Formula; Symmetry; System; Functional; Remark; Result; measured
LiCaCoH6; F-43m; (110) surface, 9.4 Å film; HSE06; -; E_vac − E_CBM 2.2 eV; -
PdNi4In; F-43m; Al substituting for In, 1 in 4; MS-B86bl; doubtful: it includes the strain energy of another functional's geometry; substitution energy -0.8 eV; -
Sc2TiO5; Cmcm; (001) surface, 15.0 Å film; HSE03; -; E_vac − E_VBM 8.1 eV; -
La2Pd; R-3m; -; GGA-PBEsol; -; near-Fermi-level density of states (DOS, window half-width ≈ 0.4 eV) 1.213 states/eV per atom; -
MnP-type IrSi; -; (110) surface, 8.4-Å-thick slab; r²SCAN; -; workfunction 4.9 eV; IrSi (Pnma): work function 5.08 eV (photoemission in UHV)
Ca3W2N6; I4/mmm; (101) surface, 3.8-Å-thick slab; GGA-PBEsol; -; specific surface energy 1.0 J/m2; -
GaAl2B2P4N; Imm2; -; GGA-PBEsol; -; ΔHf -0.3 eV per atom; -
W4C3; R-3m; -; r²SCAN; -; near-Fermi-level density of states (DOS, window half-width ≈ 0.4 eV) 0.476 states/eV per atom; -
ZrV2B2; I4/mmm; -; PET-OMat-S (machine-learned potential); -; "second-order elastic constant C44 150.0 GPa; Poisson's ratio (Hill) 0.255"; -
TiMn2O6; P-31m; -; r2SCAN+rVV10; not the ground state; net spin moment 0.7 μ_B/atom; -
K4NaLiB2P4; Cm; -; AM05; -; ΔHf -0.4 eV per atom; -
Ba2CaRuFe2O9; P-3m1; -; r2SCAN+rVV10; -; average volume per atom 12 Å³ per atom; -
CoFe; Pm-3m; -; LDA; -; calculated band gap 0.0 eV; CoFe (phase not stated): band gap 0 eV (metallic, no gap)
Zr2ZnAl; -; (010)-oriented film, around 8 Å in thickness, indices relative to the ordered structure's axes; GGA-PBEsol; -; workfunction 3.4 eV; -
Bi2GeO5; Cm; N(O) center (site 3 of 4), 1 of 20 replaced; LDA; -; "total magnetization of the cell 1 Bohr magnetons; maximum local spin moment 0.604 Bohr magnetons"; -
Sc5SiTe5; P-1; Va(Sc)⁰ center (site 2 of 3), supercell size: 33 atoms, reference: pure elements; MACE-MPA-0 (machine-learned potential); -; energy of formation 2.9 eV; -
Na2MgCoF6; R3; -; r²SCAN; -; maximum local spin moment 2.695 Bohr magnetons; -
Ta3Nb2CrC6; P3m1; Ni(Cr) center, 1 of 4 replaced; AM05; doubtful; total magnetization of the cell 5.702 Bohr magnetons; -
CsGaCl3; P-1; (010) surface, 6.6-Å-thick slab; PBEsol+D3(BJ); -; E_vac − E_VBM 5.9 eV; -
Cu2CrS4; I-42m; 2D sheet, number of layers: 1; rVV10; -; cleavage energy 0.4 J/m2; -
Ti4PdS8; C2/m; Br(S) center (site 1 of 3), 1 of 16 replaced; r2SCAN+SOC; -; near-Fermi-level density of states (DOS, window half-width ≈ 0.4 eV) 0.417 states/eV per atom; -
HfTi5Rh8In2; P2/m; -; GGA-PBEsol; doubtful: the cell and its end members may not have kept one structure; Hf3Rh4In–Ti3Rh4In mixing energy (R-3m endmembers as reference) 5.407 meV atom⁻¹; -
Bi6Se4S2Te3; Cm; -; r2SCAN+D3(BJ); -; "directionally averaged hole effective mass (harmonic mean) 0.438 m_0; Bi2Se2Te–Bi2S2Te mixing energy (R-3m endmembers as reference) 0.667 meV atom⁻¹"; -
BaAgSbSe3; P21/m; -; HSE06; -; calculated band gap 1.4 eV; -
BaZn2AlGe; I4mm; Va(Zn)⁰ center, supercell of 25 atoms; r²SCAN; -; near-Fermi-level density of states (DOS, window half-width ≈ 0.4 eV) 0.324 states/eV per atom; -
In7GaP4As4; Pmm2; neutral In-on-P antisite (next to 1 Ga and 3 In), 32-atom cell, from the pure elements; MACE-MPA-0+D3(BJ) (machine-learned potential); -; energy of formation 1.6 eV; -
MgZn7SSe7; Cm; Cu(i)⁰ center, supercell size: 32 atoms, reference: pure elements; MACE-MPA-0+D3(BJ) (machine-learned potential); -; energy of formation 1.5 eV; -
MgHf2In3; Cmmm; (100) surface, 4.2 Å film; r²SCAN; -; specific surface energy 1.5 J/m2; -
Tl4InBr5; I4/m; (100) surface, 20.7-Å-thick slab; vdW-DF3-opt1; doubtful: it includes the strain energy of another functional's geometry; specific surface energy 0.2 J/m2; -
Fe2P2O7; P21/c; -; r²SCAN; -; "a 4.508 Å; b-axis length 9.902 Å; cell parameter along the c axis 5.485 Å"; -
AlBNP; Pmc21; Ga(B) center, 1 of 8 replaced; GGA-PBEsol; -; "calculated largest spacing between adjacent energy levels near the Fermi level 0.786 eV; calculated electronic gap between occupied and empty levels 0.786 eV"; -
Rh2NiInB; P2/m; Se(B) center, 1 of 6 replaced; GGA-PBEsol; -; near-Fermi-level density of states (DOS, window half-width ≈ 0.4 eV) 0.501 states/eV per atom; -